First-principles data

Crystal  Space group  System  Functional  Result  experiment
Y₅As₄Te  Immm, no. 71  -  r²SCAN+rVV10  bulk modulus 81 GPa  -
AlB2-type MnB₂  -  compare: mixture  RPBE  volume in RPBE 7.86 Å³ per atom; formation energy in RPBE -0.310 eV per atom; largest moment on an atom in RPBE 2.37 μB  volume = 7.92 Å³/atom (diffraction), formation enthalpy = -94.14 kJ/mol (298 K)
MgGa₂GeN₄  I-42m, no. 121  -  r²SCAN+rVV10  formation energy -0.73 eV/atom  -
ordered Hg₀.₇₅Cd₀.₂₅Te  P-43m, no. 215  temperature: 300  PBEsol  share of the heat-carrying phonons' scattering that is by four-phonon collisions at 300 K by the Boltzmann equation in PBEsol 46.3 %; free path beyond which half of the heat is carried at 300 K by the Boltzmann equation in PBEsol 49.9 nm  -
(130)-oriented Y₂NiIn₂Sn₄ surface  Cmmm, no. 65  spin-restricted  r²SCAN  surface energy 0.85 J/m2  -
L21 ScPd₂Al  -  -  r²SCAN  volume 16.1 Å³/atom  -
brannerite-type ZnV₂O₆  -  -  r²SCAN  formation energy -2.33 eV/atom  -
Hf2TiN2  R-3m  -  r²SCAN  logarithmic mean energy of the phonons that couple in r2SCAN 25.7 meV; product of λ and the phonons' mean square energy in r2SCAN 457 meV²  -
D019 MoRh3  P63/mmc  (20-21) surface  r²SCAN  surface energy 2.73 J/m2  -
Si₂Te  Cmcm, no. 63  -  HSE06, intrinsic part, bands filled at 300 K  spin Hall conductivity in HSE06 -2 ħ/e S/cm; spin Hall conductivity in HSE06 with the spin along its own flow 2 ħ/e S/cm  -
NiO  Fm-3m, no. 225  start: HSE06  DFT (HSE06)  band gap of the HSE06 run from which G0W0 starts 4.45 eV  -
MnV(P₂O₇)₂  P1, no. 1  -  r²SCAN+U  density 2.97 g/cm³; energy above competing phases 28 meV/atom  -